Calculated properties

When monoclinic Mo-Ta-Nb compound MoTa₂Nb₄ (C2/m, monoclinic) is calculated with DFT-r2SCAN, the volume is 17.6 Å³ per atom.

We ran DFT-r2SCAN on Au4Ag3CdIn (P1) and found that its volume is 18.1 Å³ per atom.

We ran EAM (force field) on monoclinic Ti-Fe-Co compound Ti₇Fe₄Co₂ (C2/m, monoclinic) (under 12 GPa) (remark: doubtful: it relaxed to a cell whose proportions differ from the given one's by over 8%) and found that its volume is 13.4 Å³ per atom.

We ran PET-MAD-S 1.6 (machine-learned potential) on ZrTiIr (Imma) (-0.5% biaxial strain in the (001) plane) and found that its volume is 17.8 Å³ per atom.

When enstatite (MgSiO₃) is calculated with rigid-ion Morse (force field), the volume is 10.8 Å³ per atom. When it is measured, the volume is 10.40 Å³/atom (diffraction).

We ran DFT-HSE06 on orthorhombic hafnium titanium nitride (HfTi₂N₂) (Immm, orthorhombic) and found that its volume is 12.2 Å³ per atom.

We ran DFT-r2SCAN on tetragonal PbHg₂SeTe₂ (I4/mmm, tetragonal) and found that its volume is 28.8 Å³ per atom.

When AlB2-type ZrB₂ (uniaxial strain ∥ [1-100]: -1%) is calculated with DFT-HSE06, the volume is 10.1 Å³ per atom. In the lab, unstrained ZrB2 (P6/mmm) shows a volume of 10.18 Å³/atom (diffraction).

We ran DFT-r2SCAN on orthorhombic hafnium zirconium platinum germanide (HfZr₂Pt₄Ge₄) (Immm, orthorhombic) and found that its volume is 17.1 Å³ per atom.

We ran DFT-PBEsol on cubic Ce-Ni-In compound CeNi₂In (Fm-3m, cubic) and found that its volume is 17.1 Å³ per atom.

We ran DFT-r2SCAN on tetragonal Ga₂GeO (I-42d, tetragonal) and found that its volume is 17.0 Å³ per atom.

When trigonal CuGe₂SSe₂ (P3m1, trigonal) is calculated with DFT-PBEsol, the volume is 18.4 Å³ per atom.

We ran DFT-PBEsol on orthorhombic ordered In₀.₇₅Ga₀.₂₅As₀.₅Sb₀.₅ (Pmm2, orthorhombic) (uniaxial strain ∥ [010]: +1%) and found that its volume is 29.8 Å³ per atom.

When orthorhombic tantalum zirconium titanium nitride (TaZr₂TiN₂) (Amm2, orthorhombic) is calculated with SCAN, the volume is 14.4 Å³ per atom.

We ran SCAN on Ba2GaVO6 (Fm-3m) and found that its volume is 12.3 Å³ per atom.

When thiourea (CH₄N₂S) (Pnma, orthorhombic) (uniaxial strain ∥ [001]: +1.2%) is calculated with HSE06+D3, the volume is 10.9 Å³ per atom. Experiment gives unstrained CH4N2S (Pnma) a volume of 11.27 Å³/atom (diffraction).

We ran DFT-HSE06 on monoclinic Ag₂MgSiSeTe₃ (Cm, monoclinic) and found that its volume is 29.8 Å³ per atom.

When tetragonal Ba-In-Sn compound Ba₂In₇Sn (P-4m2, tetragonal) is calculated with PET-MAD-S 1.6 (machine-learned potential), the volume is 30.4 Å³ per atom.

We ran DFT-r2SCAN on tetragonal mercury zinc oxide (Hg₂Zn₅O₇) (I-4m2, tetragonal) and found that its volume is 13.2 Å³ per atom.

When monoclinic Ni-Au-Sn compound Ni₃Au₃Sn₂ (Pm, monoclinic) (ε_biax = +0.8% in the (001) plane) is calculated with DFT-r2SCAN, the volume is 15.8 Å³ per atom.

When monoclinic RbTaP₂O₈ (C2/m, monoclinic) is calculated with PET-MAD-S 1.6 (machine-learned potential), the volume is 15.8 Å³ per atom.

When MoCr3Al2C2 (P3m1) (+0.5% biaxial strain in the (10-10) plane) is calculated with DFT-HSE06, the volume is 11.4 Å³ per atom.

We ran r2SCAN+rVV10 on rhombohedral tin selenide (Sn₅Se₆) (R-3m, rhombohedral) and found that its volume is 26.6 Å³ per atom.

When monoclinic scandium silver gallium sulfide (ScAg₂GaS₄) (C2, monoclinic) (chemically ordered, I-4) is calculated with PET-MAD-S 1.6 (machine-learned potential), the volume is 22.9 Å³ per atom.

When trigonal zirconium molybdenum carbide (Zr₄Mo₂C₃) (P3m1, trigonal) is calculated with PET-OMat-S (machine-learned potential), the volume is 15.4 Å³ per atom.

When cubic Ti-Bi compound TiBi (P2₁3, cubic) is calculated with DFT-r2SCAN, the volume is 21.5 Å³ per atom.

We ran DFT-r2SCAN on tetragonal Zr-Ni-Ga compound Zr₄NiGa (P4/mcc, tetragonal) (under 12 GPa) and found that its volume is 17.8 Å³ per atom.

We ran CHGNet 0.3.0+D3(BJ) (machine-learned potential) on monoclinic C₄H₂₁NO₆ (P2₁/m, monoclinic) (under 2 GPa) and found that its volume is 6.9 Å³ per atom. In experiments on C4H21NO6 (P21/m) at ambient pressure, the volume is 8.27 Å³/atom (100 K, diffraction).

When Ti2PdNiSi4 (Pm) (-2.4% uniaxial strain along [010]) is calculated with DFT-HSE06, the volume is 13.6 Å³ per atom.

We ran DFT-HSE06 on triclinic CaGe₂O₅ (ε_biax = -2.25% in the (001) plane) and found that its volume is 11.1 Å³ per atom. In the lab, unstrained CaGe2O5 (P-1) shows a volume of 11.35 Å³/atom (diffraction).

When monoclinic Cu₂HgPbS₃Se (Cc, monoclinic) is calculated with DFT-r2SCAN, the volume is 23.0 Å³ per atom.

When tetragonal Rb₂SnCl₄I₂ (I4/mmm, tetragonal) is calculated with DFT-PBEsol, the volume is 33.5 Å³ per atom.